DFT results

Formula & Symmetry & Case & Functional & Atomic volume [Å3/atom] & measured \\
\hline
YAuO$_2$ & P6$_3$/mmc & -1.5% uniaxial strain along [11-20] & PET-OMAD-S+D3(BJ) (machine-learned potential) & 15.7 & - \\
MgGeH6 & R-3 & - & PBEsol & 8.7 & - \\
cubic In$_2$Ge$_2$O$_7$ & - & -0.75% biaxial strain in the (111) plane & PET-OMAD-S (machine-learned potential) & 10.5 & unstrained In2Ge2O7 (C2/m): volume = 12.73 Å³/atom (300 K, diffraction) \\
HfZrTi$_2$O$_8$ & Cm & -1.6% biaxial strain in the (001) plane & SevenNet-l3i5 (machine-learned potential) & 13.1 & - \\
NbW$_8$ & I4/mmm & +3% biaxial strain in the (001) plane & GFN1-xTB (tight binding) & 17.3 & - \\
C$_{12}$H$_{10}$Cl$_2$HgN$_2$O$_4$ & P$\bar{1}$ & at 0.5 GPa & r2SCAN+D3(BJ)-ATM & 10.8 & C12H10Cl2HgN2O4 (P-1) at ambient pressure: volume = 11.63 Å³/atom (298 K, diffraction) \\
CaCoRh$_4$P$_2$ & Immm & - & r2SCAN & 14.6 & - \\
Al$_5$InN$_6$ & P2/m & - & r2SCAN & 9.0 & - \\
TiTe$_2$ & Cmce & - & rev-vdW-DF2 & 27.4 & TiTe2 (P-3m1): volume = 26.76 Å³/atom (diffraction) \\
Ti$_8$GaN$_4$ & I4/m & - & PBEsol & 12.2 & - \\
Sr$_2$Pd$_4$As$_3$Pb & P$\bar{4}$m2 & -2.25% biaxial strain in the (110) plane & MACE-MPA-0 (machine-learned potential) & 21.2 & - \\
LaAg$_2$GeSb & P4/nmm & - & vdW-DF3-opt1 & 22.8 & - \\
Nb$_6$FeBi$_2$ & P$\bar{6}$2m & - & MACE-MPA-0 (machine-learned potential) & 18.9 & - \\
Ni$_2$SnSb & P$\bar{6}$m2 & +0.75% biaxial strain in the (11-20) plane & PBEsol & 16.8 & - \\
Zn$_9$Te$_2$SeC$_9$ & P$\bar{6}$2m & - & SevenNet-l3i5 (machine-learned potential) & 14.1 & - \\
Ta$_3$O$_8$ & Pmma & -0.75% uniaxial strain along [010] & HSE06 & 13.3 & unstrained Ta3O8 (Pmma): volume = 13.02 Å³/atom (diffraction) \\